Calculated properties

r²SCAN predicts that the (110) surface of MnFe2CoNi2 (space group P4/mmm) (3.4 Å film) has a calculated band gap of 0.00 eV.
r²SCAN gives BiYO3 (space group Pna2_1) (remark: doubtful) a hole eff. mass (directional harmonic avg.) of 2.201 m₀.
r²SCAN predicts that lanthanum diantimonide (space group P4/nmm) (remark: doubtful: it relaxed to a cell whose proportions differ from the given one's by over 8%) has a N(E) within ~0.2 eV of E_F of 0.777 states/eV per atom.
Measurements on MnCo2Ge (Fm-3m) find an ordered moment of 3.25 μB (for Mn, XMCD). TPSS gives L21 MnCo2Ge a N(E) within ~0.4 eV of E_F of 0.349 states/eV per atom, a spin polarization near the Fermi level of 85.20 % and a maximum spin magnetic moment on a single atom of 3.053 μ_B.
PBEsol+D3 predicts that Sr2AsI(11-20) surface (space group R-3m) (18.2 Å thick film) has a calculated smallest direct gap of 1.306 eV.
PBEsol predicts that a neutral vacant Na site (VNa) (site 3 of 3) in Na3PuO4 (space group Fmmm) (32 atoms per supercell) has a net μ_spin per cell of 11 μ_B and a maximum spin magnetic moment on a single atom of 2.410 μ_B.
PBEsol gives Mn2HfWO8(010) surface (space group Cmmm) (3.5 Å thick film) (remark: not the ground state) an electron affinity χ of 5.83 eV.
HSEsol+SOC gives LaYRuCu(110) surface (space group F-43m) (7.3 Å thick film) a N(E) within ~0.2 eV of E_F of 0.647 states/eV per atom.
PBE0 gives Hg3S2Se (space group Cm) a calculated widest band gap in the vicinity of the Fermi level of 1.033 eV and a calculated E_LUMO − E_HOMO of 1.033 eV.
PBEsol gives Cs3Li3Fe3AsS5 (space group P-1) (small pair separation) a net μ_spin per cell of 20 μ_B, a maximum spin magnetic moment on a single atom of 3.140 μ_B and a pair interaction energy E_int (negative values indicate attraction) of -0.341 eV.
r2SCAN+rVV10 gives a neutral Ni interstitial in SrNiGe2 (space group P2/m) (32-atom cell) a N(E) within ~0.4 eV of E_F of 0.412 states/eV per atom.
r²SCAN gives Mg2ScCu (space group I4/mmm) an atomic volume of 19.5 Å3/atom.
r²SCAN predicts that Co substituting for Pd (4-fold site) in YPd3Al2 (space group P63/mmc) (1 in 24) has a N(E) within ~0.4 eV of E_F of 0.389 states/eV per atom.
r²SCAN gives Ca3EuP2Br2 (space group Pm) an atomic volume of 27.7 Å3/atom.
HSE06 predicts that NiAu4Zn3 (space group P4/mmm) has a N(E) within ~0.2 eV of E_F of 0.292 states/eV per atom.
r²SCAN predicts that Mg4BC (space group P3m1) (remark: doubtful: the cell and its end members may not have kept one structure) has a mixing energy relative to Mg2B and Mg2C in the P-3m1 structure of -177.1 meV atom⁻¹.